First-principles data

crystal; symmetry; system; functional; remark; result; expt.
orthorhombic Ag5CdPb2; No. 25; -; PET-OMAD-S (machine-learned potential); without LO-TO splitting; highest Γ-point phonon frequency 152 cm⁻¹; -
tetragonal ordered AlP0.5As0.5; No. 115; -; GGA-PBE; -; static dielectric constant κ 11.0; -
ZrTiCrC; P-6m2; -; PET-OMat-S (machine-learned potential); -; ΔH_f -0.17 eV/atom; -
trigonal MgSiN2; No. 156; +1.5% equibiaxial strain in (0001), other strain components zero; GW (G₀W₀@PBE); -; computed lowest direct band-gap energy E_dir 2.532 eV; MgSiN2 (Pna21): smallest direct gap = 6.35 eV (film, optical transmittance)
orthorhombic Ag3Cu3Sn2; No. 25; +1.5% isotropic strain within the (100) plane; LDA; -; "electronic density of states near the Fermi level (within about 0.2 eV) 0.275 states/eV per atom; half-trace of the in-plane stress tensor (compression negative) 1.373 GPa"; -
orthorhombic ZnSnPAs; No. 24; +2% isotropic strain within the (001) plane; GGA-PBE; -; computed electronic band gap 0.00 eV; -
ordered SnS1.5Te0.5; -; freestanding sheet; r²SCAN; doubtful: the cells may differ in a second way, such as a distortion that only some of them made, so their differences needn't come from the stated change; WF 5.21 eV; -
tetragonal SiO2; No. 119; -1.5% isotropic strain within the (100) plane; WC; -; computed lowest direct band-gap energy E_dir 6.544 eV; unstrained SiO2 (P42/mnm): optical gap = 8.75 eV (single crystal, 290 K, optical absorption threshold)
monoclinic Ta12Pt2AgAl; No. 10; -; MACE-MPA-0 (machine-learned potential); -; atomic volume 17.3 A^3/atom; -
AuBiCl4; C2/m; -; mBJ; -; computed electronic band gap 1.60 eV; -
tetragonal TiRu2Al; No. 123; uniaxial strain ε = +3% along [001]; SevenNet-0 (machine-learned potential); -; "total energy per atom referenced to zero strain 5.222 meV per atom; uniaxial stress (tension positive) 4.040 GPa"; -
Pd8PI; P-4; -1% uniaxial strain along [110]; GGA-PBE; -; "electronic density of states near the Fermi level (within about 0.2 eV) 0.468 states/eV per atom; total energy per atom referenced to zero strain 0.539 meV per atom; uniaxial stress (tension positive) -1.057 GPa"; -
monoclinic Nb2ZrTi2N5; No. 8; -; PET-OMat-S (machine-learned potential); -; B_0 262 GPa; -
orthorhombic Pb3Zr2TiO9; No. 38; -4.5% isotropic strain within the (100) plane; GGA-PBE; -; "directionally averaged hole effective mass (harmonic mean) 0.671 m₀; total energy per atom referenced to zero strain 40.26 meV per atom; half-trace of the in-plane stress tensor (compression negative) -11.50 GPa"; -
tetragonal PbTi2SnO6; No. 123; -; r²SCAN+rVV10; doubtful: it includes the strain energy of another functional's geometry; ΔH_f -2.56 eV/atom; -
tetragonal TbCo3As; No. 129; -; GGA-PBE; -; atomic volume 15.2 A^3/atom; -
Mg6N2PSb; P4/mmm; -3.6% uniaxial strain along [110]; r²SCAN+D4; -; atomic volume 14.8 A^3/atom; -
hexagonal ZrN; No. 194; uniaxial strain ε = -1% along [0001]; GGA-PBEsol; -; lowest ω_opt(Γ) (< 0 if imaginary) 183.2 cm⁻¹; -
orthorhombic ordered Sn0.5Si0.25Ge0.25O2; No. 71; +3% equibiaxial strain in (001), other strain components zero; GGA-PBE; -; "directionally averaged hole effective mass (harmonic mean) 1.459 m₀; total energy per atom referenced to zero strain 32.92 meV per atom; half-trace of the in-plane stress tensor (compression negative) 15.65 GPa"; -
cubic PtNi2Sn; No. 225; -; SevenNet-l3i5 (machine-learned potential); -; atomic volume 14.1 A^3/atom; -
tetragonal Ti2Ag; No. 139; -; CHGNet 0.3.0 (machine-learned potential); doubtful: it relaxed to a cell whose proportions differ from the given one's by over 8%; lowest ω_opt(Γ) (< 0 if imaginary) 81.78 cm⁻¹; -
HgGa2S4; Fmm2; -; HSE06@PBE; -; computed electronic band gap 2.38 eV; HgGa2S4 (I-4): band gap = 2.84 eV (300 K, same data interpreted as direct gap, unpolarized, optical measurements)
rhombohedral CoNi2WO6; No. 146; -; SevenNet-l3i5 (machine-learned potential); -; "modulus of rigidity (Hill average) 59.94 GPa; polycrystalline Young's modulus (Hill) 157.0 GPa; single-crystal elastic constant C11 240.9 GPa; single-crystal elastic constant C12 105.1 GPa; single-crystal elastic constant C13 89.80 GPa; single-crystal elastic constant C33 195.7 GPa"; -
orthorhombic Ti3Zn; No. 25; -; GGA-PBEsol; -; atomic volume 15.8 A^3/atom; -